Simulation summary

PET-OMat-S (machine-learned potential) gives GaBSb2 (space group R3m) an elastic constant C44 of 30.75 GPa, a Poisson's ratio (Hill average) of 0.261, a Vickers hardness (empirical estimate) of 5.296 GPa, a longitudinal speed of sound in a polycrystal of 4.382 km/s, a transverse speed of sound in a polycrystal of 2.491 km/s and an elastic Debye temperature of 286.6 K.
MACE-MPA-0 (machine-learned potential) gives Sn3Pb2Si3 (space group P3m1) an elastic constant C44 of 15.47 GPa, a Poisson's ratio (Hill average) of 0.338, a longitudinal speed of sound in a polycrystal of 3.507 km/s, a transverse speed of sound in a polycrystal of 1.734 km/s and an elastic Debye temperature of 185.0 K.
PET-OMAD-S (machine-learned potential) predicts that Ir2CuAl4 (space group R-3m) has an elastic constant C44 of 35.20 GPa, a Poisson's ratio (Hill average) of 0.350, a longitudinal speed of sound in a polycrystal of 5.008 km/s, a transverse speed of sound in a polycrystal of 2.407 km/s and an elastic Debye temperature of 330.0 K.
PET-OMat-S (machine-learned potential) gives CoAg8 (space group I4/mmm) an elastic constant C44 of 35.68 GPa, a Poisson's ratio (Hill average) of 0.385, a longitudinal speed of sound in a polycrystal of 3.487 km/s, a transverse speed of sound in a polycrystal of 1.507 km/s and an elastic Debye temperature of 196.6 K.
MACE-MPA-0 (machine-learned potential) predicts that MgCo4In3 (space group P4/mmm) has an elastic constant C44 of 87.49 GPa, a Poisson's ratio (Hill average) of 0.286, a longitudinal speed of sound in a polycrystal of 4.759 km/s, a transverse speed of sound in a polycrystal of 2.607 km/s and an elastic Debye temperature of 351.4 K.
PET-OMat-S (machine-learned potential) gives ZrCoNi2Al4 (space group P4/mmm) an elastic constant C44 of 89.12 GPa, a Poisson's ratio (Hill average) of 0.282, a longitudinal speed of sound in a polycrystal of 6.322 km/s, a transverse speed of sound in a polycrystal of 3.481 km/s and an elastic Debye temperature of 479.9 K.
SevenNet-0 (machine-learned potential) gives CaMgAg2Al2 (space group P-3m1) (remark: doubtful: it relaxed to a cell whose proportions differ from the given one's by over 8%) an elastic constant C44 of 14.12 GPa, a Poisson's ratio (Hill average) of 0.349, a longitudinal speed of sound in a polycrystal of 3.976 km/s, a transverse speed of sound in a polycrystal of 1.916 km/s and an elastic Debye temperature of 234.0 K.
GFN1-xTB (tight binding) gives Ti4InCN2 (space group P-6m2) an elastic constant C44 of 123.3 GPa, a Poisson's ratio (Hill average) of 0.264, a longitudinal speed of sound in a polycrystal of 7.770 km/s, a transverse speed of sound in a polycrystal of 4.399 km/s and an elastic Debye temperature of 672.2 K.
HSE06 hybrid DFT gives Pd3Si (space group Pm-3m) (in the Ni3Si lattice) an elastic constant C44 of 319.8 GPa, a Poisson's ratio (Hill average) of 0.366, a longitudinal speed of sound in a polycrystal of 8.770 km/s, a transverse speed of sound in a polycrystal of 4.031 km/s and an elastic Debye temperature of 620.1 K.
MACE-MPA-0 (machine-learned potential) gives Re3HfS4Te4 (space group R3m) an elastic constant C44 of 17.37 GPa, a Poisson's ratio (Hill average) of 0.318, a longitudinal speed of sound in a polycrystal of 3.361 km/s, a transverse speed of sound in a polycrystal of 1.736 km/s and an elastic Debye temperature of 203.3 K.
r2SCAN meta-GGA predicts that AgTaO3 (space group Pm-3m) has an elastic constant C44 of 68.34 GPa, a Poisson's ratio (Hill average) of 0.306, a longitudinal speed of sound in a polycrystal of 6.354 km/s, a transverse speed of sound in a polycrystal of 3.360 km/s and an elastic Debye temperature of 482.4 K.
EAM (force field) predicts that Ti2Ag5 (space group I4/mmm) has an elastic constant C44 of 47.40 GPa, a Poisson's ratio (Hill average) of 0.364, a longitudinal speed of sound in a polycrystal of 3.994 km/s, a transverse speed of sound in a polycrystal of 1.848 km/s and an elastic Debye temperature of 239.0 K.
PET-OMat-S (machine-learned potential) gives Ru4Pt3 (space group I4/mmm) an elastic constant C44 of 129.8 GPa, a Poisson's ratio (Hill average) of 0.289, a longitudinal speed of sound in a polycrystal of 5.208 km/s, a transverse speed of sound in a polycrystal of 2.838 km/s and an elastic Debye temperature of 386.0 K.
optPBE-vdW predicts that ZrIrCuIn (space group F-43m) has an elastic constant C44 of 62.48 GPa, a Poisson's ratio (Hill average) of 0.387, a longitudinal speed of sound in a polycrystal of 4.234 km/s, a transverse speed of sound in a polycrystal of 1.819 km/s and an elastic Debye temperature of 235.9 K.
MACE-MPA-0 (machine-learned potential) predicts that Nb2NiAl3 (space group R-3m) has an elastic constant C44 of 94.99 GPa, a Poisson's ratio (Hill average) of 0.244, a longitudinal speed of sound in a polycrystal of 7.034 km/s, a transverse speed of sound in a polycrystal of 4.092 km/s and an elastic Debye temperature of 547.1 K.
PET-MAD-S 1.6 (machine-learned potential) predicts that Li2BaAsP (space group I4mm) has an elastic constant C44 of 45.35 GPa, a Poisson's ratio (Hill average) of 0.146, a longitudinal speed of sound in a polycrystal of 4.862 km/s, a transverse speed of sound in a polycrystal of 3.129 km/s and an elastic Debye temperature of 371.2 K.
SevenNet-l3i5 (machine-learned potential) predicts that KGdRu2O6 (space group P4/mmm) has an elastic constant C44 of 51.72 GPa, a Poisson's ratio (Hill average) of 0.350, a longitudinal speed of sound in a polycrystal of 6.211 km/s, a transverse speed of sound in a polycrystal of 2.986 km/s and an elastic Debye temperature of 432.3 K.
PET-OMat-S (machine-learned potential) gives LaRuVSi2 (space group I-4m2) an elastic constant C44 of 0.62 GPa, a Poisson's ratio (Hill average) of 0.441, a longitudinal speed of sound in a polycrystal of 4.604 km/s, a transverse speed of sound in a polycrystal of 1.501 km/s and an elastic Debye temperature of 193.9 K.
MACE-MPA-0 (machine-learned potential) gives AgSc2CSn (space group P4/mmm) an elastic constant C44 of 60.94 GPa, a Poisson's ratio (Hill average) of 0.230, a longitudinal speed of sound in a polycrystal of 5.547 km/s, a transverse speed of sound in a polycrystal of 3.284 km/s and an elastic Debye temperature of 413.4 K.
PET-OMat-S (machine-learned potential) predicts that Ti2TaVN2 (space group P4mm) has an elastic constant C44 of 84.24 GPa, a Poisson's ratio (Hill average) of 0.308, a longitudinal speed of sound in a polycrystal of 6.348 km/s, a transverse speed of sound in a polycrystal of 3.340 km/s and an elastic Debye temperature of 484.4 K.
PET-OMAD-S (machine-learned potential) predicts that GaAl4P4As (space group R3m) has an elastic constant C44 of 35.96 GPa, a Poisson's ratio (Hill average) of 0.276, a Vickers hardness (empirical estimate) of 6.243 GPa, a longitudinal speed of sound in a polycrystal of 6.681 km/s, a transverse speed of sound in a polycrystal of 3.715 km/s and an elastic Debye temperature of 447.4 K.
MACE-MPA-0 (machine-learned potential) gives PdPtFeTe6 (space group P312) an elastic constant C44 of 12.65 GPa, a Poisson's ratio (Hill average) of 0.321, a longitudinal speed of sound in a polycrystal of 2.859 km/s, a transverse speed of sound in a polycrystal of 1.468 km/s and an elastic Debye temperature of 166.0 K.
HISS gives MnSiN2 (space group P63/mmc) (remark: not the ground state) an elastic constant C44 of 185.6 GPa, a largest spin moment on one atom of 2.884 μB, a Poisson's ratio (Hill average) of 0.201, a longitudinal speed of sound in a polycrystal of 10.16 km/s, a transverse speed of sound in a polycrystal of 6.214 km/s and an elastic Debye temperature of 953.3 K.
GAM gives VN (space group I41md) an elastic constant C44 of 238.7 GPa, a Poisson's ratio (Hill average) of 0.171, a longitudinal speed of sound in a polycrystal of 10.27 km/s, a transverse speed of sound in a polycrystal of 6.465 km/s and an elastic Debye temperature of 1033 K. When VN (B1, Fm-3m) is measured, the Debye temperature is 420 K (calorimetric, computed per mole of metal atoms only, low-temperature specific heat). When VN (Fm-3m) is measured, the Poisson's ratio is 0.256 (film, VRH average of measured elastic constants).
DFT-LDA predicts that In2BiP (space group P-4m2) has an elastic constant C44 of 23.12 GPa, a Poisson's ratio (Hill average) of 0.329, a longitudinal speed of sound in a polycrystal of 3.483 km/s, a transverse speed of sound in a polycrystal of 1.759 km/s and an elastic Debye temperature of 187.5 K.
r2SCAN meta-GGA predicts that Sr6CSeCl6 (space group P4/mmm) (in the Sr6CTeCl6 lattice) has an elastic constant C44 of 14.52 GPa, a Poisson's ratio (Hill average) of 0.216, a longitudinal speed of sound in a polycrystal of 4.186 km/s, a transverse speed of sound in a polycrystal of 2.518 km/s and an elastic Debye temperature of 262.4 K.
r2SCAN meta-GGA gives HfCdMg2 (space group P4/mmm) (in the TiCdMg2 lattice) an elastic constant C44 of 67.40 GPa.
PET-OMAD-S (machine-learned potential) gives In3Ga4BSb8 (space group P3m1) an elastic constant C44 of 20.16 GPa, a Poisson's ratio (Hill average) of 0.295, a Vickers hardness (empirical estimate) of 3.423 GPa, a longitudinal speed of sound in a polycrystal of 3.698 km/s, a transverse speed of sound in a polycrystal of 1.995 km/s and an elastic Debye temperature of 215.1 K.
r²SCAN+rVV10 gives iron triiodide (space group P-31m) an elastic constant C44 of 3.81 GPa, a largest spin moment on one atom of 3.852 μB and a Poisson's ratio (Hill average) of 0.251.
GGA-PBEsol predicts that AuCd2InS4 (space group I-42m) has an elastic constant C44 of 4.72 GPa, a Poisson's ratio (Hill average) of 0.436, a longitudinal speed of sound in a polycrystal of 3.701 km/s, a transverse speed of sound in a polycrystal of 1.249 km/s and an elastic Debye temperature of 146.2 K.
GFN1-xTB (tight binding) predicts that Ir8Pt (space group I4/mmm) has an elastic constant C44 of 76.90 GPa, a Poisson's ratio (Hill average) of 0.321, a longitudinal speed of sound in a polycrystal of 3.806 km/s, a transverse speed of sound in a polycrystal of 1.956 km/s and an elastic Debye temperature of 260.8 K.
MACE-MPA-0 (machine-learned potential) predicts that Ni2RhAl3 (space group P3m1) has an elastic constant C44 of 55.90 GPa, a Poisson's ratio (Hill average) of 0.323, a longitudinal speed of sound in a polycrystal of 5.816 km/s, a transverse speed of sound in a polycrystal of 2.974 km/s and an elastic Debye temperature of 417.3 K.